With HSE06, we obtain for Ga2AlN3 (P3m1) a computed energy band gap of 3.66 eV. Experimentally, Ga2AlN3 (alloy, P63mc) has a band gap of 4.09 eV (film, photoluminescence peak).
With PBEsol, we obtain for tetragonal calcium zinc titanium oxide CaZnTi2O6 (No. 123) a unit-cell edge length a of 3.824 angstrom, a unit-cell edge length c of 7.631 angstrom, a density ρ of 4.422 g/cc and an average nearest-neighbor distance of 2.062 angstrom.
Calculations on trigonal vanadium molybdenum selenide VMoSe2 (No. 164) with MACE-MPA-0 (machine-learned potential) yield a K0 of 80 GPa.
With PBE0@PBE, we obtain for a sheet of AlN (-0.8% uniaxial strain along a shortest lattice vector) a computed smallest direct gap of 5.580 eV.
Calculations on a two-dimensional (2D) nanosheet of tin platinum selenide SnPtSe4 (uniaxial strain εyy = +2.4%, y in-plane and ⊥ shortest lattice vector) with PBE (remark: without LO-TO splitting) yield an ω_max(Γ) of 224 1/cm.
Calculations on Li2NiMn3O8 (R3m) with vdW-DF-cx yield a largest local spin magnetic moment μ_spin of 2.636 Bohr magnetons. As measured, LiNi0.5Mn1.5O4 (P4332) has an ordered moment of 2.8 μB (for Mn, at 5 K, by neutron diffraction, on a powder).
With GW (G0W0 from PBE), we obtain for cubic LaAlO3 (Pm-3m) (+0.8% uniaxial strain along [111]) a computed smallest direct gap of 4.922 eV. Experimentally, unstrained LaAlO3 (R-3c) has a band gap of 5.6 eV (single crystal, optical measurement).
Calculations on AgNO3 (R-3c) (on the lattice of NaNO3) with HSE06@PBE yield a computed energy band gap of 3.21 eV.
With PBE, we obtain for tetragonal intermetallic NiHg (No. 123) (using the PdHg cell parameters) an average nearest-neighbor distance of 2.896 angstrom and an average distance from the Ni site to its 12 nearest neighbors of 2.959 angstrom.
With PET-OMat-S (machine-learned potential), we obtain for trigonal Cd8S3Te5 (No. 156) (under uniaxial strain of +2% in the [0001] direction) a volume of 32.6 Å³ per atom.
With PBEsol, we obtain for cubic magnesium vanadium nitride Mg4VN4 (No. 215) a computed energy band gap of 0.00 eV.
Calculations on V2Ni12P7 (P-6) with PBE yield a computed E_CBM − E_VBM over the mesh k-points only (may exceed the true Eg, taken as 0 if below 0.1 eV) of 0.00 eV.